Simulation summary

We ran PBEsol+SOC on CoTa$_{3}$ in #65 (at 8 GPa) and found that its density of states N(E) averaged over approximately E$_{F}$ ± 0.2 eV is 1.094 states/eV per atom and its ⟨v$_{F}$⟩ is 2.952 10⁵ m/s.
We ran PET-OMat-S (machine-learned potential) on Mg$_{3}$Cd$_{4}$S$_{2}$Se$_{5}$ in #160 and found that its second-order elastic constant C$_{44}$ is 32.75 GPa, its ν (Hill average) is 0.276, its polycrystalline longitudinal sound velocity is 4.499 km s⁻¹, its transverse wave speed c$_{T}$ in a polycrystalline solid is 2.503 km s⁻¹ and its Debye temperature Θ$_{D}$ from the average sound velocity is 297.6 K.
We ran DFT-PBEsol on Co$_{6}$IrRu in #25 and found that its density of states N(E) averaged over approximately E$_{F}$ ± 0.2 eV is 1.087 states/eV per atom, its DOS spin polarization near E$_{F}$ is -10.97 % and its maximum site-projected spin moment is 1.637 μB.
We ran hybrid DFT (HSE06) on Ru$_{3}$Te$_{2}$ in #155 (remark: doubtful: it includes the strain energy of another functional's geometry) and found that its E$_{f}$ is 0.26 eV/atom.
We ran DFT (r2SCAN) on CrRhPd6 in P4/mmm (-3% biaxial strain in the (110) plane) (remark: doubtful) and found that its average volume per atom is 14.4 A^3/atom.
We ran DFT (r2SCAN) on TaRhCo2 in P4/mmm (-3% biaxial strain in the (100) plane) and found that its density of states N(E) averaged over approximately E$_{F}$ ± 0.2 eV is 0.723 states/eV per atom, its ⟨v$_{F}$⟩ is 3.319 10⁵ m/s, its E(ε) − E(0) is 33.52 meV/atom and its average in-plane stress (tensile positive) is -14.38 GPa.
We ran hybrid DFT (HSE06) on SrNaSb in #194 (-0.5% uniaxial strain along [1-100]) and found that its lattice parameter a is 5.637 Å, its cell length c is 6.908 Å, its crystal density is 4.041 g/cm³, its mean nearest-neighbour distance is 3.324 Å, its smallest first-neighbour distance of antimony is 3.258 Å and its largest Sb–ligand distance in the first coordination shell is 3.706 Å.
When Fe$_{3}$Ta$_{4}$ in #191 is calculated with DFT-PBEsol, the density of states N(E) averaged over approximately E$_{F}$ ± 0.2 eV is 0.838 states/eV per atom, the DOS spin polarization near E$_{F}$ is -5.48 % and the maximum site-projected spin moment is 1.466 μB.
When Ni$_{2}$PuSi$_{2}$ in #139 is calculated with DFT (r2SCAN), the average volume per atom is 15.0 A^3/atom.
We ran DFT (r2SCAN) on CoTaSi in #63 and found that its density of states N(E) averaged over approximately E$_{F}$ ± 0.2 eV is 0.548 states/eV per atom, its VRH shear modulus G is 151.7 GPa, its Young's modulus (Voigt–Reuss–Hill average) is 379.0 GPa, its E − E(Pnma) is 83.34 meV/atom, its ν (Hill average) is 0.249 and its polycrystalline longitudinal sound velocity is 6.331 km s⁻¹.
We ran r2SCAN+D3(BJ) on Sn$_{4}$TaS$_{7}$Se$_{3}$ in #156 and found that its density of states N(E) averaged over approximately E$_{F}$ ± 0.4 eV is 0.171 states/eV per atom.
When MgLaNi2P2 in P-3m1 is calculated with DFT-PBEsol, the calculated band-gap energy is 0.00 eV.
When Co$_{2}$CrGe in #225 is calculated with r2SCAN-L, the density of states N(E) averaged over approximately E$_{F}$ ± 0.2 eV is 0.510 states/eV per atom, the ⟨v$_{F}$⟩ is 2.558 10⁵ m/s, the DOS spin polarization near E$_{F}$ is 98.54 % and the maximum site-projected spin moment is 2.224 μB.
We ran DFT (r2SCAN) on Cu$_{2}$La$_{2}$Se$_{5}$ in #84 and found that its crystal density is 5.820 g/cm³, its mean nearest-neighbour distance is 2.625 Å, its lattice parameter a is 8.135 Å, its cell length c is 6.896 Å and its average distance from the Se site to its first coordination shell is 2.630 Å.
When CaB2O4 in I4/m is calculated with DFT-PBEsol (remark: without LO-TO splitting), the highest Γ-point phonon frequency is 1238 1/cm.
When CN$_{6}$O in #62 (+2.25% biaxial strain in the (001) plane) is calculated with r2SCAN+D3(BJ) (remark: doubtful), the directional harmonic mean hole mass ⟨1/m$_{h}$*⟩⁻¹ is 3.503 m_0.
When HgNa$_{2}$SiS$_{3}$Se in #8 is calculated with DFT-PBEsol (remark: doubtful), the directional harmonic mean hole mass ⟨1/m$_{h}$*⟩⁻¹ is 1.082 m_0.
We ran PET-OMAD-S (machine-learned potential) on AlCu$_{3}$Nb in #63 (+0.75% uniaxial strain along [001]) and found that its average volume per atom is 13.3 A^3/atom.
We ran PET-OMat-S (machine-learned potential) on Zn$_{7}$CaO$_{12}$ in #204 and found that its polycrystalline longitudinal sound velocity is 5.337 km s⁻¹, its transverse wave speed c$_{T}$ in a polycrystalline solid is 2.412 km s⁻¹ and its Debye temperature Θ$_{D}$ from the average sound velocity is 364.0 K.
When MnMg$_{2}$IBr$_{5}$ in #8 (spins alternating (110) planes) is calculated with DFT (r2SCAN), the magnetic moment is 0.00 μ_B/atom.
When monteponite (cadmium oxide) is calculated with hybrid DFT (HSE06), the calculated band-gap energy is 0.86 eV. As measured, it has a band gap of 0.84 eV (100 K, thermoreflectance).
We ran DFT (r2SCAN) on Sb3Te4 in P63/m and found that its average volume per atom is 35.4 A^3/atom.
When Ag$_{3}$NiCo$_{3}$Ru in #1 (P1 order with 53% unlike pairs) is calculated with MACE-MPA-0 (machine-learned potential), the configurational energy relative to the ordered P1 structure containing 40% unlike pairs is 3.552 meV/atom.
When Os$_{2}$LaGe$_{2}$ in #139 is calculated with MACE-MPA-0 (machine-learned potential), the VRH shear modulus G is 64.21 GPa, the Young's modulus (Voigt–Reuss–Hill average) is 163.2 GPa, the second-order elastic constant C$_{11}$ is 200.0 GPa, the second-order elastic constant C$_{12}$ is 67.32 GPa, the second-order elastic constant C$_{13}$ is 93.39 GPa and the second-order elastic constant C$_{33}$ is 162.8 GPa.
We ran HSEsol on C$_{22}$H$_{24}$S$_{2}$ in #2 (at 2 GPa) and found that its calculated band-gap energy is 3.26 eV.
We ran hybrid DFT (HSE06) on Rh$_{8}$HfCd$_{3}$ in #156 and found that its E$_{f}$ is -0.32 eV/atom.
When Cr3C2 in P4/mbm (+0.5% biaxial strain in the (110) plane) is calculated with DFT-PBEsol, the density of states N(E) averaged over approximately E$_{F}$ ± 0.2 eV is 0.933 states/eV per atom, the E(ε) − E(0) is 0.668 meV/atom and the average in-plane stress (tensile positive) is 2.725 GPa.
We ran DFT (r2SCAN) on YFe3B4O12 in R32 (at 16 GPa) and found that its magnetic moment is 0.75 μ_B/atom.
We ran HSE06+D3 on Bi$_{2}$Se$_{2}$Te in #160 (+3% biaxial strain in the (0001) plane) and found that its calculated direct band gap is 0.580 eV, its E(ε) − E(0) is 13.60 meV/atom and its average in-plane stress (tensile positive) is 2.325 GPa. When unstrained Bi2Se2Te (alloy, R-3m) is measured, the band gap is 0.25 eV (ARPES at 10-80 K).
When a sheet of AgSb2BiSe6 is calculated with DFT (LDA), the directional harmonic mean hole mass ⟨1/m$_{h}$*⟩⁻¹ is 0.160 m_0.
When selenium dioxide in #136 is calculated with BEEF-vdW, the VRH shear modulus G is 61.19 GPa, the Young's modulus (Voigt–Reuss–Hill average) is 161.0 GPa, the E − E(P1) is 399.8 meV/atom and the ν (Hill average) is 0.315.
We ran PET-OMAD-S (machine-learned potential) on CrB-type vanadium monoboride (-3% uniaxial strain along [010]) and found that its E(ε) − E(0) is 14.60 meV/atom and its applied uniaxial stress (σ > 0 for tension) is -18.33 GPa.